| formula | symmetry | system | method | remark | result | measured |
|---|---|---|---|---|---|---|
| B2 RhAl | Pm-3m | at 3 GPa | LDA | - | average DOS within approximately ±0.2 eV of the Fermi level 0.260 states/eV per atom; mean carrier speed at the Fermi energy 5.304 10⁵ m/s | - |
| delta-Al3Ni2 | P-3m1 | +1% uniaxial strain along [0001] | WC | - | average DOS within approximately ±0.2 eV of the Fermi level 0.258 states/eV per atom | - |
| ScPt2 | Fd-3m | - | r2SCAN | - | average DOS within approximately ±0.2 eV of the Fermi level 0.762 states/eV per atom | - |
| Al2CuCo | Fm-3m | - | r2SCAN | - | average DOS within approximately ±0.2 eV of the Fermi level 0.510 states/eV per atom; mean carrier speed at the Fermi energy 5.541 10⁵ m/s; G_VRH 74.93 GPa; polycrystalline Young's modulus (Hill) 195.2 GPa; single-crystal elastic constant C11 209.9 GPa; single-crystal elastic constant C12 142.8 GPa | - |
| cubic antiperovskite MgCNi3 | - | - | revPBE | - | average DOS within approximately ±0.2 eV of the Fermi level 0.919 states/eV per atom | - |
| hcp Cd | - | at a pressure of 3 GPa | MS2 | - | average DOS within approximately ±0.2 eV of the Fermi level 0.219 states/eV per atom; mean carrier speed at the Fermi energy 13.94 10⁵ m/s | - |
| Ta2Si | P-3m1 | - | r2SCAN | - | average DOS within approximately ±0.2 eV of the Fermi level 0.361 states/eV per atom; mean carrier speed at the Fermi energy 4.942 10⁵ m/s; Drude ħω_p (rms average over x, y and z) 4.184 eV; basal-plane Drude plasma energy ħω_p 4.449 eV; Drude plasma frequency for light polarized along c 3.596 eV; direction-averaged ρλ 18.26 10⁻¹⁶ Ω m² | - |
| CsCl-type AlRu | - | - | PW91 | - | average DOS within approximately ±0.2 eV of the Fermi level 0.826 states/eV per atom; mean carrier speed at the Fermi energy 5.372 10⁵ m/s; Drude ħω_p (rms average over x, y and z) 7.622 eV; direction-averaged ρλ 5.661 10⁻¹⁶ Ω m² | - |
| rock-salt ScS | Fm-3m | +3% biaxial strain parallel to (111), zero out-of-plane strain | RPBE | - | average DOS within approximately ±0.2 eV of the Fermi level 0.615 states/eV per atom; mean carrier speed at the Fermi energy 6.358 10⁵ m/s; Drude ħω_p (rms average over x, y and z) 5.954 eV; basal-plane Drude plasma energy ħω_p 5.959 eV; Drude plasma frequency for light polarized along c 5.945 eV; direction-averaged ρλ 9.438 10⁻¹⁶ Ω m² | - |
| AgTi | P-3m1 | - | LDA | - | average DOS within approximately ±0.2 eV of the Fermi level 0.847 states/eV per atom; mean carrier speed at the Fermi energy 2.522 10⁵ m/s | - |
| B2 RuTi | Pm-3m | - | r2SCAN | - | average DOS within approximately ±0.2 eV of the Fermi level 0.225 states/eV per atom; mean carrier speed at the Fermi energy 7.495 10⁵ m/s; Drude ħω_p (rms average over x, y and z) 4.711 eV; direction-averaged ρλ 16.57 10⁻¹⁶ Ω m² | - |
| AuCu3-type In3Y | Pm-3m | - | r2SCAN | - | average DOS within approximately ±0.2 eV of the Fermi level 0.420 states/eV per atom; mean carrier speed at the Fermi energy 7.554 10⁵ m/s; Drude ħω_p (rms average over x, y and z) 6.549 eV; direction-averaged ρλ 10.92 10⁻¹⁶ Ω m² | - |
| WMoC | R3m | - | WC | - | average DOS within approximately ±0.2 eV of the Fermi level 0.497 states/eV per atom; mean carrier speed at the Fermi energy 5.744 10⁵ m/s | - |
| Ti2TaHfN4 | I-4m2 | - | r2SCAN | - | average DOS within approximately ±0.2 eV of the Fermi level 0.416 states/eV per atom; G_VRH 180.3 GPa; polycrystalline Young's modulus (Hill) 451.1 GPa; single-crystal elastic constant C11 661.8 GPa; single-crystal elastic constant C12 123.2 GPa; single-crystal elastic constant C13 129.1 GPa | - |
| 3R-CaSi2 | R-3m | -2.4% uniaxial strain along [1-100] | PBEsol | - | average DOS within approximately ±0.2 eV of the Fermi level 0.242 states/eV per atom; mean carrier speed at the Fermi energy 4.156 10⁵ m/s; Drude ħω_p (rms average over x, y and z) 2.535 eV; direction-averaged ρλ 38.60 10⁻¹⁶ Ω m²; ΔE vs. the undeformed cell 4.435 meV atom⁻¹; uniaxial stress (+ tensile, − compressive) -2.786 GPa | - |
| Al | - | - | r2SCAN | - | average DOS within approximately ±0.2 eV of the Fermi level 0.357 states/eV per atom; mean carrier speed at the Fermi energy 15.33 10⁵ m/s; Drude ħω_p (rms average over x, y and z) 12.35 eV; direction-averaged ρλ 5.343 10⁻¹⁶ Ω m² | plasma energy 15.3 eV (Drude fit to optical data), product of resistivity and mean free path 7.6 10⁻¹⁶ Ω m² (single crystal, by Fuchs' model, residual resistivity against thickness) |
| trigonal Ti2C | R-3m | - | PBEsol | - | average DOS within approximately ±0.2 eV of the Fermi level 0.600 states/eV per atom; mean carrier speed at the Fermi energy 2.989 10⁵ m/s; Drude ħω_p (rms average over x, y and z) 3.682 eV; basal-plane Drude plasma energy ħω_p 4.008 eV; Drude plasma frequency for light polarized along c 2.922 eV; direction-averaged ρλ 12.33 10⁻¹⁶ Ω m² | - |
| ordered Zr0.75Ti0.25N | Pm-3m | - | PBE | - | average DOS within approximately ±0.2 eV of the Fermi level 0.400 states/eV per atom | - |
| MgCu2-type Pt2Sr | - | - | PBEsol | - | average DOS within approximately ±0.2 eV of the Fermi level 0.682 states/eV per atom; Drude ħω_p (rms average over x, y and z) 4.558 eV; direction-averaged ρλ 11.68 10⁻¹⁶ Ω m² | - |
| Al2CuRh | P4/mmm | - | LDA | - | average DOS within approximately ±0.2 eV of the Fermi level 0.282 states/eV per atom; mean carrier speed at the Fermi energy 7.553 10⁵ m/s; G_VRH 74.76 GPa; polycrystalline Young's modulus (Hill) 196.5 GPa; single-crystal elastic constant C11 241.4 GPa; single-crystal elastic constant C12 139.6 GPa | - |
| AuCd-type IrMo | - | - | PBEsol | - | average DOS within approximately ±0.2 eV of the Fermi level 0.673 states/eV per atom; mean carrier speed at the Fermi energy 5.725 10⁵ m/s; G_VRH 194.0 GPa; polycrystalline Young's modulus (Hill) 489.4 GPa; νH 0.262; longitudinal acoustic velocity (polycrystalline average) 6.042 km s⁻¹ | - |
| NbAl3 | I4/mmm | on the lattice of CuAl3 | LDA | doubtful | average DOS within approximately ±0.2 eV of the Fermi level 0.132 states/eV per atom | - |
| B2AlNP2 | Imm2 | - | PBEsol | - | average DOS within approximately ±0.2 eV of the Fermi level 0.130 states/eV per atom | - |
| B32 AlLi | - | uniaxial strain ε = -3% along [111] | PBE | - | average DOS within approximately ±0.2 eV of the Fermi level 0.171 states/eV per atom; mean carrier speed at the Fermi energy 5.667 10⁵ m/s | - |
| fluorite-type Ga2Au | - | uniaxial strain ε = -1.5% along [001] | r2SCAN | - | average DOS within approximately ±0.2 eV of the Fermi level 0.291 states/eV per atom; mean carrier speed at the Fermi energy 11.55 10⁵ m/s; Drude ħω_p (rms average over x, y and z) 7.722 eV; basal-plane Drude plasma energy ħω_p 7.802 eV; Drude plasma frequency for light polarized along c 7.560 eV; direction-averaged ρλ 10.68 10⁻¹⁶ Ω m² | - |
| L12 Ir3Zr | - | - | PW91 | - | average DOS within approximately ±0.2 eV of the Fermi level 0.717 states/eV per atom; mean carrier speed at the Fermi energy 5.018 10⁵ m/s | - |
| ZnCu2Zr | Fm-3m | - | PBEsol | - | average DOS within approximately ±0.2 eV of the Fermi level 0.337 states/eV per atom; mean carrier speed at the Fermi energy 5.554 10⁵ m/s; G_VRH 46.22 GPa; polycrystalline Young's modulus (Hill) 124.8 GPa; single-crystal elastic constant C11 175.9 GPa; single-crystal elastic constant C12 119.8 GPa | - |
| C15 W2Hf | Fd-3m | - | TPSS | - | average DOS within approximately ±0.2 eV of the Fermi level 0.407 states/eV per atom | - |
| RuWTiC | P-6m2 | with the lattice vectors of TiWAlC | WC | - | average DOS within approximately ±0.2 eV of the Fermi level 0.577 states/eV per atom | - |
| tetragonal Pt2Si | - | at a pressure of 1.5 GPa | r2SCAN | - | average DOS within approximately ±0.2 eV of the Fermi level 0.234 states/eV per atom; mean carrier speed at the Fermi energy 11.17 10⁵ m/s | - |
| CsCl-type RhIn | Pm-3m | - | r2SCAN+SOC | - | average DOS within approximately ±0.2 eV of the Fermi level 0.594 states/eV per atom; mean carrier speed at the Fermi energy 4.117 10⁵ m/s | - |
| B2 RuZr | - | at a pressure of 2 GPa | PBE | - | average DOS within approximately ±0.2 eV of the Fermi level 0.312 states/eV per atom; mean carrier speed at the Fermi energy 6.700 10⁵ m/s; Drude ħω_p (rms average over x, y and z) 4.764 eV; direction-averaged ρλ 16.68 10⁻¹⁶ Ω m² | - |